DFT results

When ordered SrCaSi0.5Ge0.5O4 (C2) is calculated with rigid-ion Morse (force field), the volume is 14.8 Å³/atom.
We ran HSE on Ba2Zn2PSbF2 (P4mm) and found that its volume is 22.5 Å³/atom.
When intermetallic Y8Ru2CoNi (P422) is calculated with MACE-MPA-0 (machine-learned potential), the volume is 24.0 Å³/atom.
We ran r²SCAN on Zr3V3C2N4 (P3m1) and found that its volume is 10.6 Å³/atom.
We ran GGA-PBEsol on ZnCdHgO3 (zinc cadmium mercury oxide) (P1) and found that its volume is 14.8 Å³/atom.
When ScTiP2 (scandium titanium phosphide) (R-3m) is calculated with r²SCAN, the volume is 17.0 Å³/atom.
When KYRuH6 (F-43m) is calculated with MACE-MPA-0 (machine-learned potential), the volume is 10.8 Å³/atom.
We ran r²SCAN+SOC on InB3As4 (R3m) (at 10 GPa) and found that its volume is 15.2 Å³/atom.
We ran GGA-PBEsol on VCrC (vanadium chromium carbide) (P3m1) and found that its volume is 10.0 Å³/atom.
When HfTiO4 (Pmc21) is calculated with PET-OMAD-S (machine-learned potential), the volume is 18.3 Å³/atom.
When Cu2ScGaSe4 (I-42m) is calculated with MACE-MPA-0+D3(BJ) (machine-learned potential), the volume is 22.7 Å³/atom.
We ran r²SCAN on ordered Cd0.25Zn0.75S0.75Te0.25 (P3m1) (at p = 2 GPa) and found that its volume is 22.5 Å³/atom.
We ran vdW-DF-cx on hexagonal Sb2Te (P-3m1) (+1.5% biaxial strain in the (10-10) plane) and found that its volume is 32.1 Å³/atom.
When FeTaF6 (iron tantalum fluoride) (Fm-3m) (-1% [001] uniaxial strain) is calculated with r²SCAN+rVV10, the volume is 16.1 Å³/atom.
We ran SOGGA on SnPbC3Si3 (Pm) and found that its volume is 15.1 Å³/atom.
We ran optPBE-vdW on CsCuSe (cesium copper selenide) (Cmcm) (+1.2% [100] uniaxial strain) and found that its volume is 37.6 Å³/atom.
When CdI2-type HfS2 (at p = 2 GPa) is calculated with r²SCAN+D3(BJ), the volume is 21.2 Å³/atom.
When CaMg2Te3 (calcium magnesium telluride) (Immm) is calculated with GGA-PBEsol, the volume is 27.7 Å³/atom.
We ran HSE on Sc3GaAl2N6 (scandium gallium aluminum nitride) (P3m1) and found that its volume is 12.5 Å³/atom.
We ran HSE on intermetallic La2PtCu (Amm2) (-3.6% isotropic strain within the (100) plane) and found that its volume is 24.8 Å³/atom.
When ScZn2SbO6 (R3) (+1.2% [0001] uniaxial strain) is calculated with DFT-LDA, the volume is 10.9 Å³/atom.
When SrZrO3 (strontium zirconium oxide) (Pnma) is calculated with rigid-ion Morse (force field), the volume is 14.0 Å³/atom. When SrZrO3 (Pnma) is measured, the volume is 13.79 Å³/atom (diffraction).
When ordered AuMg0.5Zn0.5 (P4/mmm) is calculated with GGA-PBEsol, the volume is 16.2 Å³/atom.
We ran r²SCAN+SOC on intermetallic Nb3Mo5 (Cmmm) and found that its volume is 16.4 Å³/atom.